Computed values

[DFT (PBEsol)] Cs2Cu2ZrTe4 (P1): atomic volume = 33.7 Å^3/atom
[PET-OMat-S (machine-learned potential)] LaScWO6 (P312): polycrystalline shear modulus in the Voigt-Reuss-Hill approximation = 51.31 GPa, Hill-averaged Young's modulus = 135.7 GPa, C11 = 235.9 GPa, C12 = 118.8 GPa, C13 = 84.96 GPa, C33 = 147.7 GPa
[GFN1-xTB (tight binding)] GaAl2P3 (P3m1), +1.6% uniaxial strain along [0001]: atomic volume = 22.0 Å^3/atom
[DFT (PBEsol)] Pt4Ge (P-1): lowest zone-center optical phonon frequency (negative if imaginary) = 48.99 cm-1
[DFT (r2SCAN)] ordered Cd0.5Hg0.5Se0.75S0.25 (Pm): median optical excitation energy = 3.605 eV
[MACE-MPA-0 (machine-learned potential)] TiV2Cr (Immm) (remark: without LO-TO splitting): ω_max(Γ) = 254 cm-1
[r2SCAN+D3(BJ)] Ag2Te3 (R-3m): atomic volume = 25.3 Å^3/atom
[DFT (r2SCAN)] In5P2Bi2Sb (C2), -0.75% biaxial strain in the (001) plane: cell length a = 14.05 Å, cell length b = 6.329 Å, unit cell dimension c = 9.997 Å, ρ = 6.120 g/cm³, average nearest-neighbor distance = 2.662 Å, minimum distance from Sb to its nearest neighbors = 2.820 Å
[N12] TiTaO4 (P2/c): total magnetic moment per atom = 0.17 Bohr magnetons per atom
[hybrid DFT (HSE06)] Ag2CuSn (Fm-3m), at 4 GPa: atomic volume = 17.0 Å^3/atom
[hybrid DFT (HSE06)] pyrite-type SiO2: atomic volume = 7.2 Å^3/atom [expt.: SiO2 (P3221): volume 12.55 Å³/atom (diffraction)]
[DFT (r2SCAN)] ZrPdSi (Pnma): K_0 = 172 GPa
[DFT (r2SCAN)] Zr2CrAu (P4/mmm): ΔE_f = -0.17 eV/atom
[rMS-RPBEl] La2Pd2Au3 (C2/m): density of states within about 0.2 eV of the Fermi energy = 0.430 states/eV per atom
[TPSS] LaTlSeTe (R3m): electron band mass = 1.01 m₀
[DFT (PBEsol)] SnFeH (Pmma): ΔE_f = 0.22 eV/atom
[SG4] Li3GaN2 (Ia-3): reciprocal of the direction-averaged inverse hole effective mass = 0.674 m₀
[DFT (PBEsol)] ordered SnS0.2Te0.8 (Imm2), -1.5% biaxial strain in the (100) plane: atomic volume = 29.5 Å^3/atom
[PET-OMat-S (machine-learned potential)] AgNaIn2Se4 (I-42m): polycrystalline shear modulus in the Voigt-Reuss-Hill approximation = 11.41 GPa, Hill-averaged Young's modulus = 30.95 GPa, C11 = 43.48 GPa, C12 = 32.66 GPa, C13 = 29.59 GPa, C33 = 51.59 GPa
[DFT (PBEsol)] Zr4InBi (Cmmm): density of states within about 0.2 eV of the Fermi energy = 0.842 states/eV per atom
[SevenNet-l3i5 (machine-learned potential)] Hf3PO (Cmcm): lowest zone-center optical phonon frequency (negative if imaginary) = 65.73 cm-1
[DFT (PBEsol)] ZrIr2Pt (P4/mmm): calculated energy gap = 0.00 eV
[r2SCAN+rVV10] ScAl3S4F4 (P3m1): calculated energy gap = 3.74 eV
[HSE06+BSE] Ca3In2O6 (I4/mmm), at 3 GPa: optical reflectance for 589 nm light = 12.52 %, real part of the complex refractive index at 589 nm = 2.095
[DFT (PBEsol)] Co6In2SnSb (P-6m2): ΔE_f = 0.12 eV/atom
[TPSS] O3-NaScO2, +6.75% shear strain between [0001] and [1-100]: calculated lowest direct band-gap energy E_dir = 4.822 eV
[hybrid DFT (HSE06)] ordered Hg0.5Zn0.5S0.75Te0.25 (Cm): calculated energy gap = 0.99 eV
[PBEsol+DMFT] Co3Au3Sn2 (Pm), +1% uniaxial strain along [010]: largest long-lived d-shell local moment in the paramagnetic state = 0.691 Bohr magnetons, largest equal-time local magnetic moment of any d shell = 1.515 Bohr magnetons, mass enhancement m*/m = 2.143
[HSE06+D3] ScTaS4 (P2/m), +0.8% biaxial strain in the (100) plane: calculated energy gap = 0.84 eV
[rev-vdW-DF2] Zn2CrS4 (I-42m): ΔE_f = -0.59 eV/atom
[DFT-LDA] Cd3PbTe4 (Pm-3m): Poisson's ratio ν_H in the Hill approximation = 0.299, speed of sound (longitudinal, polycrystalline) = 3.475 km s⁻¹, isotropic aggregate V_S = 1.859 km s⁻¹, Θ_D (elastic) = 203.4 K
[SevenNet-l3i5 (machine-learned potential)] Cd4Bi3SbO14 (C2/m): atomic volume = 14.1 Å^3/atom